[DD-RSH-CAM+SOC] Sr2AsBr (space group No. 12): theoretical band gap = 2.48 eV
[MACE-MPA-0 (machine-learned potential)] Hg7S5SeTe (space group No. 160): formation energy per atom = 0.02 eV atom⁻¹
[PET-MAD-S 1.6 (machine-learned potential)] SrAu2MgSn (space group No. 119): formation energy per atom = -0.68 eV atom⁻¹
[r2SCAN] Ga4Al2As5Sb (space group P3m1): hole eff. mass (directional harmonic avg.) = 0.234 m_0
[PBEsol] Ge2SSe (space group No. 122): theoretical band gap = 0.00 eV; vs observed: Ge2SSe (alloy, Pnma): band gap = 1.38 eV (polarised absorption and photoreflectance)
[HSE06] LuScB4 (space group No. 47): volume = 10.6 Å³/atom
[r2SCAN] LiF2 (space group No. 2) (remark: without LO-TO splitting): ω_max(Γ) = 839 cm^-1
[r2SCAN] Zn2HgAsI3 (space group No. 6), biaxial ε∥ = +0.8%, (010) plane: strain energy = 0.487 meV/atom, average in-plane normal stress (+ tensile, − compressive) = 0.275 GPa
[PBEsol] MgTaPd6 (space group No. 123): bulk elastic modulus = 184 GPa
[HISS] chalcopyrite CdSiAs2 (space group No. 122): theoretical band gap = 1.89 eV; vs observed: band gap = 1.6 eV
[r2SCAN] cubic diamond (C), [111] axis strained uniaxially by +1.2%: lowest Γ-point phonon frequency excluding acoustic modes (imaginary reported as negative) = 1286 cm^-1, direction-averaged lattice contribution to the thermal conductivity at 300 K = 2205 W/m·K, lattice thermal conductivity κ⊥ (normal to c) at 300 K = 2218 W/m·K, lattice thermal conductivity parallel to c (300 K) = 2177 W/m·K, Tr(κL)/3 at 300 K with zero isotopic mass variance = 3149 W/m·K; vs observed: unstrained C (Fd-3m): thermal conductivity = 2200 W/(m K) (300 K); unstrained C (diamond, Fd-3m): thermal conductivity = 2000 W/(m K), thermal conductivity = 2000 W/(m K) (type I)
[MACE-MPA-0 (machine-learned potential)] Ba2Pb2As2O (space group No. 139): lowest Γ-point phonon frequency excluding acoustic modes (imaginary reported as negative) = -66.01 cm^-1
[r2SCAN] TaNbWMo (space group I4/mmm), -0.5% biaxial strain in the (001) plane: lowest Γ-point phonon frequency excluding acoustic modes (imaginary reported as negative) = 119.7 cm^-1
[HSE06] K2CdSnS4 (space group No. 5): theoretical band gap = 2.96 eV; vs observed: K2CdSnS4 (monoclinic): band gap = 2.2 eV
[vdW-DF-cx] PtCo2Pd (space group P4mm), on the lattice of FeCo2Pd: net magnetization = 0.97 μ_B/atom
[PBEsol] KHSe (space group No. 160): formation energy per atom = -0.69 eV atom⁻¹; vs observed: KHSe (R-3m): formation enthalpy = -35.9 kcal/mol (298 K)
[LDA] BiSb3P4Te4 (space group No. 1): bulk elastic modulus = 22 GPa
[HISS] tetragonal YC2 (space group No. 139), [110] axis strained uniaxially by +1%: lowest Γ-point phonon frequency excluding acoustic modes (imaginary reported as negative) = 319.2 cm^-1
[PBEsol] Au2CdZn3AlGaS8 (space group P1): D_calc = 5.342 g/cc, average nearest-neighbour interatomic distance = 2.312 Å, cell length a = 6.383 Å, b-axis length = 6.621 Å, length of lattice vector c = 7.766 Å, avg. NN distance at the Au site (4 neighbors) = 2.491 Å
[HSE06] ZnLi3 (space group I4/mmm) (remark: doubtful: it includes the strain energy of another functional's geometry): formation energy per atom = -0.08 eV atom⁻¹
[r2SCAN+rVV10] HfMoSe2Te2 (space group No. 187): bulk elastic modulus = 36 GPa
[PBEsol] Be2Cd2HgTe5 (space group No. 160): formation energy per atom = -0.23 eV atom⁻¹
[SevenNet-l3i5 (machine-learned potential)] RhCu2In (space group No. 123), [001] axis strained uniaxially by +2.4%: volume = 15.0 Å³/atom
[r2SCAN] Ra2LaSbO6 (space group No. 148) (remark: doubtful): me* = 0.38 m_0